Simulation summary

crystal; symmetry; case; theory; remark; result; experiment
MgGe₃Zn₂O₆; P3m1, No. 156; lattice fixed to that of MgSn₃Zn₂O₆; r²SCAN+rVV10; -; electron effective mass m* 0.50 m_e; -
TaLa₃O₇; Cmmm, No. 65; +1% (001) biaxial strain, out-of-plane dimension fixed; PBE; -; "total energy per atom referenced to zero strain 2.266 meV atom⁻¹; half-trace of the in-plane stress tensor (compression negative) 2.596 GPa"; -
InMn₂NaS₄; I4̄2m, No. 121; -; SevenNet-l3i5 (machine-learned potential); without LO-TO splitting; ω_max(Γ) 294 cm^-1; -
CoSbO₄; I4̄m2, No. 119; (100) in-plane biaxial strain of -0.8%; PBE; -; calculated band gap Eg 0.00 eV; -
Ti₃SnO₈; P3m1, No. 156; -; LDA; -; "crystallographic density Dx 2.171 g cm⁻³; avg. NN distance rNN 1.797 angstrom; a 5.955 angstrom; unit-cell edge length c 9.721 angstrom; average of the 4 shortest interatomic distances from the Ti site 1.795 angstrom"; -
TiHfSi₄; Amm2, No. 38; (001) in-plane biaxial strain of -3%; PBE; -; "d_max from Si to its first coordination shell 2.798 angstrom; strain along the (001) plane normal 2.594 %"; -
CuAgCo₂; R3m, No. 160; (0001) in-plane biaxial strain of -1%; PBEsol; -; "density of states within about 0.2 eV of the Fermi energy 0.574 states/eV per atom; Fermi velocity averaged over the Fermi surface 4.771 10⁵ m/s; spin polarisation of the electronic states near the Fermi level -47.21 %; highest spin moment of any atom 1.660 μB; total energy per atom referenced to zero strain 3.060 meV atom⁻¹; half-trace of the in-plane stress tensor (compression negative) -4.016 GPa"; -
In₅P₃Sb₂; Cm, No. 8; -; MACE-MPA-0 (machine-learned potential); -; bulk elastic modulus 53 GPa; -
AlTaZrC; P3m1, No. 156; -; PBE; -; formation enthalpy -0.64 eV per atom; -
kotulskite (PdTe); P6₃/mmc, No. 194; -; LDA; -; "density of states within about 0.2 eV of the Fermi energy 0.490 states/eV per atom; Fermi velocity averaged over the Fermi surface 5.995 10⁵ m/s"; -
BaCaTi2O6; P4mm; +2% uniaxial strain along [110]; PBE; doubtful; hole effective mass (harmonic mean over directions) 1.536 m_e; -
ScFeGe; P-62m; +1.6% uniaxial strain along [0001], other dimensions held; PBE; -; "density of states within about 0.2 eV of the Fermi energy 1.001 states/eV per atom; spin polarisation of the electronic states near the Fermi level -50.12 %; highest spin moment of any atom 2.010 μB; total energy per atom referenced to zero strain 1.882 meV atom⁻¹; σ_uniaxial (tensile > 0) 2.442 GPa"; unstrained ScFeGe (hexagonal Fe2P-type, P-62m): ordered moment = 0.53 μB (single crystal, for Fe, 4 K, single-crystal neutron diffraction)
TaScSn₂O₆; P4/mmm, No. 123; -; mBJ; -; hole effective mass (harmonic mean over directions) 0.521 m_e; -
SiGe; R3̄m, No. 166; -; PBE; -; wavenumber of the lowest-lying optical phonon at the Brillouin zone centre (negative if imaginary) 78.07 cm^-1; -
paraelectric SbSI; -; uniaxial [010] strain of +1.2%; r²SCAN+D3(BJ); -; "a 8.626 angstrom; unit-cell parameter b 4.130 angstrom; unit-cell edge length c 10.19 angstrom; crystallographic density Dx 5.137 g cm⁻³; avg. NN distance rNN 2.686 angstrom; shortest S–neighbor distance in the first coordination shell 2.474 angstrom"; "SbSI (Pnma): a = 8.533, b = 4.104, c = 10.142 Å (powder, 300 K, synchrotron XRD, on the paper's own axes); unstrained SbSI (Pnma): density = 5.33 g/cm³ (308 K, X-ray)"
wurtzite InSb; P6₃mc, No. 186; -; PBE; -; atomic volume 36.5 Å3/atom; InSb (F-43m): volume = 34.12 Å³/atom (diffraction)
Ti; Fm-3m; -; SCAN; -; "density of states within about 0.2 eV of the Fermi energy 1.590 states/eV per atom; Fermi velocity averaged over the Fermi surface 3.463 10⁵ m/s; energy per atom referenced to the P6/mmm structure 76.47 meV atom⁻¹"; -
Ti₂SiO₆; C2, No. 5; uniaxial [001] strain of -1%; AM05; -; atomic volume 17.8 Å3/atom; -
MgSnGe2O4; I4mm; at 2 GPa; r²SCAN0; -; calculated band gap Eg 2.51 eV; -
TiBr₃; -; 2D slab, uniaxially strained by -0.75% along a shortest lattice vector; r2SCAN; -; net magnetization 0.25 μB per atom; -
InAlSb2; Pmn21; +1.5% biaxial strain in the (100) plane, other dimensions held; SevenNet-l3i5 (machine-learned potential); -; "total energy per atom referenced to zero strain 4.141 meV atom⁻¹; half-trace of the in-plane stress tensor (compression negative) 1.295 GPa"; -
TaNbP2; Imm2; +1.5% uniaxial strain along [010]; r2SCAN; -; "a 3.307 angstrom; unit-cell parameter b 3.386 angstrom; unit-cell edge length c 11.38 angstrom; crystallographic density Dx 8.752 g cm⁻³; avg. NN distance rNN 2.534 angstrom; shortest P–neighbor distance in the first coordination shell 2.530 angstrom"; -
AlGa₆As₆Sb; Cm, No. 8; +1.6% (001) biaxial strain, out-of-plane dimension fixed; HSE06@PBE; -; calculated minimum direct band gap 0.782 eV; -
TlCu₂LaBa₂O₇; Pmm2, No. 25; -; PBEsol; -; atomic volume 14.6 Å3/atom; -
ZrSe2; -; sheet; r2SCAN; -; E_vac − E_VBM 5.85 eV; -
L10 FePt; P4/mmm; -; PBEsol; -; formation enthalpy -0.20 eV per atom; formation enthalpy = -45.9 kJ/mol (give or take 0.02)
TiTaSi4; F222; -2.4% uniaxial strain along [100]; PBEsol; -; density of states within about 0.2 eV of the Fermi energy 0.281 states/eV per atom; -
ZnCoS₂; Cm, No. 8; -; PBE; -; "density of states within about 0.4 eV of the Fermi energy 0.441 states/eV per atom; highest spin moment of any atom 2.066 μB"; -
FePtNi6; Fm-3m; -2% biaxial strain in the (111) plane; PBE; -; net magnetization 0.86 μB per atom; -
SnPbO₃; P4mm, No. 99; -; PBEsol; -; "crystallographic density Dx 9.095 g cm⁻³; avg. NN distance rNN 2.132 angstrom; a 4.069 angstrom; average of the 5 shortest interatomic distances from the Sn site 2.040 angstrom"; SnPbO3 (phase not stated): density = 8.1 g/cm³
AsSbSeTe₂; Imm2, No. 44; -; revTPSS; -; density of states within about 0.2 eV of the Fermi energy 0.543 states/eV per atom; -
Hg₃Zr; Pm3̄m, No. 221; -; r2SCAN; -; atomic volume 21.6 Å3/atom; volume = 20.79 Å³/atom (diffraction)